BaCr2OS2 (No. 123) by r2SCAN → cell volume per atom 18.3 Å^3/atom
NaLi5(CO3)3 (No. 6) by HSE06 → cell volume per atom 9.8 Å^3/atom
FeRh4Al3 (No. 139) by r2SCAN → cell volume per atom 13.2 Å^3/atom
MgPdSi (No. 129) by r2SCAN → cell volume per atom 17.1 Å^3/atom
Rb2V2OS2 (No. 139) by r2SCAN+rVV10 → cell volume per atom 20.0 Å^3/atom
LaIr3Si2 (No. 66) by r2SCAN → cell volume per atom 16.7 Å^3/atom
RbK2As7 (P-1) by r2SCAN+rVV10 → cell volume per atom 32.6 Å^3/atom
ordered Mg0.5Hg1.5Zr (No. 123) by r2SCAN → cell volume per atom 20.8 Å^3/atom
NaFeN (No. 131) by r2SCAN → cell volume per atom 14.0 Å^3/atom
Mg2ScAlTe5 (No. 156) by r2SCAN+rVV10 → cell volume per atom 30.6 Å^3/atom
Hf2TiNi9 (No. 166) by r2SCAN → cell volume per atom 12.2 Å^3/atom
Bi2O3 (bismuth trioxide) (No. 62) by r2SCAN+rVV10 → cell volume per atom 17.4 Å^3/atom [measured: Bi2O3 (P-421c): volume = 16.88 Å³/atom (diffraction)]